r2SCAN run on tetragonal TiW₂Mn (P4/nmm, no. 129) finished: enthalpy of formation = 0.0 eV/atom
HSE06 run on HfZrTaSi6 (P2), neutral Hf vacancy, 36-atom cell, from the pure elements (remark: doubtful: it includes the strain energy of another functional's geometry) finished: energy of formation = 4.7 eV
r2SCAN run on Ba2AuCuAs2 (P-6m2), (11-20) surface, 8.8 Å film finished: mean NN distance = 2.689 angstrom, slab thickness d between the centres of the outermost atoms = 7.133 angstrom, shortest interatomic distance = 2.352 angstrom
r2SCAN+SOC run on monoclinic Hf₂WAl₂Ga (C2/m, no. 12) finished: electronic density of states near the Fermi level (within about 0.4 eV) = 0.535 states/eV per atom, formation energy referenced to the R3̄m phases of Hf₂WAl₃ and Hf₂WGa₃ = -10.19 meV atom⁻¹
r2SCAN run on monoclinic Na₃LiMn₂Br₄Cl₄ (Pm, no. 6) finished: VRH shear modulus G = 11.63 GPa, Young's modulus (Voigt–Reuss–Hill average) = 29.02 GPa, largest local magnetic moment (spin contribution) = 4.585 μB, formation energy referenced to the Pmm2 phases of Li₂MnBr₂Cl₂ and Na₂MnBr₂Cl₂ = 3.437 meV atom⁻¹, polycrystalline Poisson's ratio ν (Hill average) = 0.248, longitudinal wave speed c_L in a polycrystal = 3.380 km/s
HISS run on Fr3Bi, (110) film, about 10 Å thick, with Na for the outermost Fr (remark: doubtful) finished: electronic density of states near the Fermi level (within about 0.2 eV) = 0.470 states/eV per atom
r2SCAN run on orthorhombic Ca₂Rh₄NiB₄ (Fmmm, no. 69), Zr substitutional on Ca (ZrCa), site fraction 1/8 finished: a = 5.464 angstrom, unit-cell parameter b = 9.235 angstrom, c = 11.22 angstrom, avg. dopant–NN distance (19 neighbors) = 2.997 angstrom, atomic volume change ΔΩ/Ω_0 = -1.218 %
rVV10 run on triclinic Hf₃Sn₂Se₅Te₅ (P1, no. 1) finished: electronic density of states near the Fermi level (within about 0.4 eV) = 0.348 states/eV per atom
PBEsol run on orthorhombic RhCoCuAl₃ (010) (Amm2, no. 38), d_slab = 4.1 Å finished: electron work function = 4.8 eV
PBEsol run on hexagonal MgCdZnS₃ (101̄0) (P6₃mc, no. 186), d_slab = 10.3 Å finished: EA = 4.3 eV
HISS run on monoclinic Hf₂VSnS₈ (P2/m, no. 10), two-dimensional structure, 1-layer finished: calculated VBM–CBM gap = 1.4 eV
r2SCAN+D3(BJ)-ATM run on hexagonal Mg₃RuRh₂Sn₃ (101̄0) (P6̄2m, no. 189), d_slab = 19.5 Å finished: electronic density of states near the Fermi level (within about 0.2 eV) = 0.475 states/eV per atom
PBEsol run on Pb2CdSnTe4 (P4mm), neutral Sn-on-Pb antisite (site 2 of 2), 32-atom cell finished: electronic density of states near the Fermi level (within about 0.4 eV) = 0.192 states/eV per atom
PBEsol run on orthorhombic InGa₃P₃Sb (Pmm2, no. 25), neutral Sb-on-In antisite defect (SbIn), 32-atom simulation cell finished: electronic density of states near the Fermi level (within about 0.4 eV) = 0.082 states/eV per atom
PBEsol run on orthorhombic AuIn (001) (Cmcm, no. 63), d_slab = 6.4 Å finished: surface energy γ = 0.9 J/m^2
HSE06 run on Mg2ZnNiO4 (Cmmm) (remark: not the ground state) finished: bulk modulus B_0 = 183 GPa
PBEsol run on monoclinic CdZnSSe (Pm, no. 6), neutral Cd vacancy (VCd) (site 1 of 4), 32-atom simulation cell finished: calculated largest eigenvalue gap in the neighborhood of the Fermi level = 1.078 eV, calculated energy of the lowest unoccupied state relative to the highest occupied state = 0.000 eV [experiment: Cd0.5Zn0.5S0.5Se0.5 (wurtzite, P63mc): band gap 2.43 eV (film, 300 K, optical transmission)]
HSE06 run on trigonal VTaC₂ (P3, no. 143), neutral vanadium vacancy (Vac(V)) (6-fold site), 36 atoms per supercell, pure elements as reference (remark: doubtful: it includes the strain energy of another functional's geometry) finished: energy of formation = 5.9 eV
mBEEF run on cubic HfCu₄Al (F4̄3m, no. 216), Ni substitutional on Cu (NiCu), site fraction 1/16 finished: electronic density of states near the Fermi level (within about 0.4 eV) = 0.381 states/eV per atom
PET-OMAD-S (machine-learned potential) run on orthorhombic TaIrSi (110) (Pnma, no. 62), d_slab = 6.5 Å finished: surface energy γ = 2.8 J/m^2
vdW-DF3-opt2 run on orthorhombic ZrPtGa₂ (001) (Pnma, no. 62), d_slab = 14.8 Å finished: electronic density of states near the Fermi level (within about 0.2 eV) = 0.468 states/eV per atom
SevenNet-0 (machine-learned potential) run on rhombohedral FeCu₂Al₄ (0001) (R3̄m, no. 166), d_slab = 13.2 Å finished: surface energy γ = 1.0 J/m^2
HSE06 run on triclinic InAl₃Sb₂As₂ (P1, no. 1) finished: electron effective mass = 0.13 m₀
PET-OMat-S (machine-learned potential) run on Ni6Cu3Sn2Sb (P-3m1) finished: wavenumber of the lowest-lying optical phonon at the Brillouin zone centre (negative if imaginary) = 45.49 1/cm